With r²SCAN, we obtain for Ag7 Au1 (space group P-1) a density of electronic states g(E) within roughly 0.4 eV on either side of the Fermi level of 0.247 states/eV per atom.
With MS-PBEl, we obtain for a (110)-oriented surface of Sn1 Te3 (space group P4/mmm) (12.6 Å thick layer) (remark: doubtful) an E_vac − EF of 4.4 eV.
Calculations on a (11-20)-oriented surface of ordered CdS0.2Se0.2Te0.6 (space group R3m) (6.7 Å thick layer) with HSE06 yield a computed energy gap of 2.3 eV.
With r²SCAN+D3(BJ)-ATM, we obtain for the C_B× defect in rubidium tetracyanoborate (RbBC4N4) (space group I41/a) (40-atom supercell, referenced to the pure elements) a defect formation energy of 5.3 eV.
Calculations on Au3 Ge2 Sn2 (space group C2/m) with vdW-DF3-opt2 yield a density of electronic states g(E) within roughly 0.2 eV on either side of the Fermi level of 0.328 states/eV per atom.
Calculations on a (001)-oriented surface of iron chromium sulfide (FeCr2S4) (space group C2/m) (5.1 Å thick layer) with HSEsol yield a computed energy gap of 0.0 eV.
Calculations on the Au_Sc× defect (next to 4 Au, 4 Pt and 6 Sc) in Au3 Pt1 Sc4 (space group Pmmm) (32-atom supercell, referenced to the pure elements) with PBEsol yield a defect formation energy of 0.1 eV.
With MACE-MPA-0 (machine-learned potential), we obtain for Ca1 Ir1 Mg2 (space group Cmcm) a lowest zone-center optical phonon frequency (negative if imaginary) of 57.37 cm^-1.
Calculations on a (100)-oriented surface of Ge1 La3 S2 (space group Immm) (8.5 Å thick layer) with r²SCAN+rVV10 yield a density of electronic states g(E) within roughly 0.2 eV on either side of the Fermi level of 0.533 states/eV per atom.
With HSE06, we obtain for the Sr_Ba defect in Ba1 Cu2 O2 (space group I41/amd) (1 out of 6) a substitution energy E_sub of -0.1 eV.
With r²SCAN+rVV10, we obtain for a (010)-oriented surface of Ag1 In1 Mg2 Se4 (space group Cm) (10.6 Å thick layer) a computed energy gap of 1.3 eV.
Calculations on Ga2 Sr5 (space group C2/c) with PET-OMAD-S (machine-learned potential) yield an average volume per atom of 39 Å³/atom.
Calculations on Gd1 In1 Pd2 (space group Fm-3m) with PET-OMat-S (machine-learned potential) yield an average volume per atom of 20 Å³/atom. Measurements on it find a volume of 19.27 Å³/atom (diffraction).
Calculations on a (111) thin film of Pb3 Yb1 (approximately 8 Å thick, with Sn on the outermost Pb sites) with HISS yield a computed energy gap of 0.0 eV.
With MACE-MPA-0 (machine-learned potential), we obtain for Pt3PdNi4 (space group P4mm) an E_form of -0.1 eV per atom.
Calculations on a (11-20)-oriented surface of C2 In1 Si1 Ti4 (space group P-6m2) (6.1 Å thick layer) with HSE06 (remark: doubtful: it includes the strain energy of another functional's geometry) yield a surface energy γ of 2.4 J m-2.
With r²SCAN, we obtain for the Cd_Al defect in τ-manganese aluminum (space group P4/mmm) (1 out of 16) a cell parameter a of 2.725 Å, a unit-cell edge length c of 3.711 Å and a mean distance between the dopant and its 12 nearest neighbours of 2.739 Å.
With PET-OMat-S (machine-learned potential), we obtain for the As_i× defect in ordered CoAs0.25Sb0.75 (space group Pmm2) (32-atom supercell, referenced to the pure elements) (remark: doubtful: a label or description may not fit the structure that was computed) a defect formation energy of 2.3 eV.
Calculations on Pd1 Se1 Te1 (space group P21/m) with HSE06 (remark: doubtful: it includes the strain energy of another functional's geometry) yield an E_form of -0.3 eV per atom.
With MACE-MPA-0 (machine-learned potential), we obtain for In1 Ti8 (space group I4/mmm) an arithmetic mean of the Voigt and Reuss shear moduli of 42.29 GPa, a Young's modulus (Voigt–Reuss–Hill average) of 112.9 GPa, a second-order elastic constant C11 of 173.6 GPa, a second-order elastic constant C12 of 68.33 GPa, a second-order elastic constant C13 of 102.3 GPa and a second-order elastic constant C33 of 130.4 GPa.
With r²SCAN, we obtain for Cd5 Pb3 Se4 Sn2 Te6 (space group C2) an average distance between Pb and its 6 nearest neighbours of 3.166 Å and an average distance between Cd and its 6 nearest neighbours of 3.049 Å.
With HSE06, we obtain for a (010)-oriented surface of Ag1 Cu6 (space group Immm) (7.0 Å thick layer) an E_vac − EF of 4.1 eV.
Calculations on a (100)-oriented surface of Ca2 Ir1 La1 (space group Pnma) (3.8 Å thick layer) with PBEsol yield a surface energy γ of 0.7 J m-2.
With r²SCAN+D3(BJ), we obtain for the O_i× defect in S5 Te1 Ti3 (space group P3m1) (simulation box of 36 atoms) a maximum change in position of a host atom of 0.856 Å.